Compound	Symmetry	Case	Functional	Remark	Result	measured
K4BeP2	R-3m	-	HSE06	-	calculated least direct gap 1.93 eV	-
ZnNi4O5	C2/m	temperature: 300, grain: 1	r²SCAN+U	without scattering by spins	lattice thermal conductivity in its best direction at 300 K by the Boltzmann equation in r2SCAN+U 22.85 W/(m K); mean lattice thermal conductivity with one isotope of each element at 300 K by the Boltzmann equation in r2SCAN+U 19.83 W/(m K); lattice thermal conductivity along a at 300 K by the Boltzmann equation in r2SCAN+U 18.75 W/(m K); lattice thermal conductivity along b at 300 K by the Boltzmann equation in r2SCAN+U 22.85 W/(m K); lattice thermal conductivity along c at 300 K by the Boltzmann equation in r2SCAN+U 18.95 W/(m K)	-
Ruddlesden-Popper Ba2ZrO4	-	-	AMSET (on r²SCAN's bands)	-	mobility of electrons in the photodiode 34.2 cm²/(V s); mobility of holes in the photodiode 4.8 cm²/(V s)	-
VSCl	C2/m	-	r²SCAN+rVV10	-	largest atomic moment 1.72 μB; magnetisation 0.39 T; lead of parallel spins over the best other order 2 meV per magnetic atom	-
ordered Ba0.5Sr0.5O2	C2/m	-	r2SCAN	-	bulk modulus 56 GPa	-
Li2Mg3Si2	R3m	-	r²SCANh	-	electronic permittivity 13.23; lowest optical vibration at Γ 137 cm⁻¹; highest vibration at Γ, with the longitudinal shift 403 cm⁻¹	-
CaMgS2	R-3m	-	r2SCAN	-	lattice thermal conductivity along a at 300 K by the Boltzmann equation in r2SCAN 8.94 W/(m K); lattice thermal conductivity along b at 300 K by the Boltzmann equation in r2SCAN 8.94 W/(m K); lattice thermal conductivity along c at 300 K by the Boltzmann equation in r2SCAN 10.54 W/(m K); free path beyond which half of the heat is carried at 300 K by the Boltzmann equation in r2SCAN 15.2 nm; mean lattice thermal conductivity with one isotope of each element at 300 K by the Boltzmann equation in r2SCAN 9.85 W/(m K); share of the heat-carrying phonons' scattering that is by four-phonon collisions at 300 K by the Boltzmann equation in r2SCAN 18.4 %	-
La3FeO6	Cmc2_1	-	r²SCAN+U	without LO-TO splitting	highest zone-center phonon 638 cm⁻¹	-
MgIn10O16	R3m	-	r2SCAN	-	electronic permittivity by r2SCAN 4.19	-
TlPt2Se3	P-3m1	temperature: 300, mass of: Tl, mass: 300.0	Boltzmann equation in r²SCAN, with Tl's mass set to 300	-	share of the lattice thermal conductivity that is tunnelling between modes at 300 K by the Boltzmann equation in r2SCAN, with one element's mass changed 5.18 %; share of the heat-carrying phonons' scattering that is by four-phonon collisions at 300 K by the Boltzmann equation in r2SCAN, with one element's mass changed 12.1 %; free path beyond which half of the heat is carried at 300 K by the Boltzmann equation in r2SCAN, with one element's mass changed 28.2 nm; lattice thermal conductivity along a at 300 K by the Boltzmann equation in r2SCAN, with one element's mass changed 3.27 W/(m K); lattice thermal conductivity along b at 300 K by the Boltzmann equation in r2SCAN, with one element's mass changed 3.27 W/(m K); lattice thermal conductivity along c at 300 K by the Boltzmann equation in r2SCAN, with one element's mass changed 0.37 W/(m K)	-
arsenopyrite FeAsS	-	-	r²SCAN+rVV10	-	formation energy -0.41 eV per atom	-
Cu2MgSnTe4	I-42m	-	r2SCAN	-	calculated band gap 0.36 eV	-
Pd13Te2	P-1	-	r²SCAN, intrinsic part, bands filled at 300 K	-	spin Hall conductivity in r2SCAN with the spin along its own flow 138 ħ/e S/cm; spin Hall conductivity in r2SCAN 568 ħ/e S/cm	-
Co6Si2B	P-62m	-	r2SCAN	-	largest atomic moment 1.47 μB; magnetisation 0.00 T; size of the spin polarisation at Fermi level 0.00 %; lead of parallel spins over the best other order -7 meV per magnetic atom	-
NaNdMo2O8	I-4	-	r2SCAN	4f moments left out	magnetic moment 0.00 μB per atom	-
Sc4Se3S	Cmmm	-	PBEsol	-	volume 19.0 Å³ per atom	-
Mg2CdSe3	Cmc2_1	-	r2SCAN	-	electronic permittivity 4.80; lowest optical vibration at Γ 46 cm⁻¹; highest vibration at Γ, with the longitudinal shift 324 cm⁻¹	-
Cd3BeTe4	P-43m	-	perturbation theory (r²SCAN)	-	electronic permittivity, as AMSET was given it 7.4	-
SrAu2SiSe4	C222_1	-	r2SCAN	-	electronic permittivity by r2SCAN 7.55	-
Pb2Ti3O8	C2/m	gap: HSE06, wavelength: 589, thickness: 500	r²SCAN with spin-orbit coupling, by independent particles and with the shift to HSE06's gap	-	spread of the onset of absorption between polarisations with spin-orbit coupling 0.14 eV; absorption coefficient at 589 nm with spin-orbit coupling 0 per μm; limiting solar efficiency of a film 500 nm thick with spin-orbit coupling 1.4 %; electronic permittivity by independent particles with spin-orbit coupling 5.36; Abbe number with spin-orbit coupling 15.9	-
V9O17	P-1	-	r²SCAN+U	the magnetic order is undecided	largest atomic moment 1.36 μB; magnetisation 0.49 T; lead of parallel spins over the best other order 3 meV per magnetic atom	-
Ba2YBiO6	C2/m	-	HSE06	-	volume 15.7 Å³ per atom	Ba2YBiO6 (Fm-3m): volume = 15.73 Å³/atom (diffraction)
Ti2CuGe4	Cmcm	-	r2SCAN	-	bulk modulus 122 GPa	-
MgO	F-43m	-	HSE06	-	lattice thermal conductivity along a at 300 K by the Boltzmann equation in HSE06 122.92 W/(m K); lattice thermal conductivity along b at 300 K by the Boltzmann equation in HSE06 122.92 W/(m K); lattice thermal conductivity along c at 300 K by the Boltzmann equation in HSE06 122.92 W/(m K); free path beyond which half of the heat is carried at 300 K by the Boltzmann equation in HSE06 63.7 nm; mean lattice thermal conductivity with one isotope of each element at 300 K by the Boltzmann equation in HSE06 138.42 W/(m K); share of the heat-carrying phonons' scattering that is by four-phonon collisions at 300 K by the Boltzmann equation in HSE06 4.0 %	MgO (NaCl structure, Fm-3m): thermal conductivity = 37 W/(m K); MgO (cubic, Fm-3m): thermal conductivity = 37.7 W/(m K) (311 K)
KTP-type TlTiO(AsO4)	-	-	HSE06	-	volume 15.0 Å³ per atom	-
In7AlAs8	F-43m	-	G0W0@r²SCAN, with spin-orbit coupling where it matters, at 300 K	-	density-of-states mass of the holes by G0W0 0.76 mₑ	-
Pa3Sb	Pm-3m	-	r2SCAN	-	formation energy -0.39 eV per atom	-
zinc-blende AlAs	F-43m	-	HSEsol	-	formation energy -0.61 eV per atom	formation enthalpy = -27.8 kcal/mol (298 K)
Tb6In2C	Fm-3m	-	r2SCAN	-	volume 26.3 Å³ per atom	-
wurtz-stannite Cu2ZnSiS4	-	-	Boltzmann equation in r²SCAN	-	share of the lattice thermal conductivity that is tunnelling between modes at 300 K by the Boltzmann equation in r2SCAN 2.09 %; ratio of the best direction's lattice thermal conductivity to the worst's at 300 K by the Boltzmann equation in r2SCAN 1.32; lattice thermal conductivity in its worst direction at 300 K by the Boltzmann equation in r2SCAN 6.52 W/(m K); mean width of the phonons, as a share of their frequency, in r2SCAN at 300 K 2.3 %; mean lattice thermal conductivity at 300 K by the Boltzmann equation in r2SCAN 7.57 W/(m K)	-
(101)-oriented Ag2AlBSe4 surface	I-4	-	r²SCAN+rVV10	-	surface energy 0.44 J/m²	-
(110)-oriented ordered HgSn0.5Ge0.5As2 surface	I-4	-	r²SCAN+rVV10	-	surface energy 0.60 J/m²	-